Sr2Zn4Mn2As2Te5 (space group I-4m2, tetragonal); HSE06; calculated least direct gap: 1.70 eV; calculated band gap with spin-orbit coupling: 1.58 eV
Mg2V3S5 (space group C2/c); r2SCAN; bulk modulus: 90 GPa
MnFeO3 (space group Cc, monoclinic); r2SCAN+U; bulk modulus: 189 GPa
Cs3(TeO3)I (space group P3); r2SCAN; density: 3.80 g/cm³; energy above competing phases: 51 meV/atom; cohesive energy: 3.37 eV/atom
TiMn2Rh (space group P4/nmm, tetragonal); r2SCAN; volume: 14.8 Å³ per atom
Ti5O8 (space group P1); r2SCAN+U; volume: 12.0 Å³ per atom
TaMoO (space group P21, monoclinic); r2SCAN; volume: 14.3 Å³ per atom
ZrNb2MoAs4 (space group Pm, monoclinic); r2SCAN; density: 7.63 g/cm³; energy above competing phases: 95 meV/atom; cohesive energy: 5.17 eV/atom; states at Fermi level: 0.37 per eV per atom
niobium dioxide fluoride (space group I-4, tetragonal); r2SCAN; calculated band gap: 2.98 eV [experiment: NbO2F (alloy, Pm-3m): band gap = 3.29 eV (UV-vis diffuse reflectance)]
Ba2CuSe3 (space group P21/c, monoclinic), ISPIN = 1; r2SCAN; volume: 29.8 Å³ per atom
Nb4VN5 (space group P63/mmc, hexagonal), (10-12) surface plane; r2SCAN; work function: 4.34 eV
CsYSn4S10 (space group P-1, triclinic), scheme: MBD-FI, parts: layers; HSE06+TS (on r2SCAN+rVV10's structures, with its gain from restacking); exfoliation energy in HSE06+TS: 20.4 meV/Å²
Y5C3P (space group R3); r2SCAN; density: 4.97 g/cm³; energy above competing phases: 153 meV/atom; cohesive energy: 5.81 eV/atom
vanadium(IV) telluride (space group P-3m1, trigonal), (0001) surface plane; r2SCAN+rVV10; work function: 5.21 eV [experiment: VTe2 (P-3m1): work function = 4.7 eV (film, 1 layer, (001) face, 300 K, synchrotron photoemission)]
BaSnS3 (space group Pnma, orthorhombic); r2SCAN+rVV10; formation energy: -1.37 eV per atom
AgTeOF5 (space group C2/c, monoclinic); r2SCAN; calculated least direct gap: 1.61 eV